Q: What does vdW-DF3-opt2 give for tetradymite-type Sb2Te2Se?
A: The ΔEf is -0.18 eV/atom.

Task: estimate the r2SCAN result for a neutral gallium vacancy defect in ordered Ga0.2Al0.8Sb in Imm2 (Ga-rich).
Answer: formation energy E_f 2.92 eV

Q: What does r²SCAN+rVV10 give for atokite (Pd3Sn)?
A: The mean atomic volume is 15.8 Å^3/atom.
In experiments on Pd3Sn (Pm-3m), the volume is 15.71 Å³/atom (diffraction).

Task: estimate the HSE06 result for ordered Cu2Se2.5S0.5 in Pmmn.
Answer: computed energy band gap 0.00 eV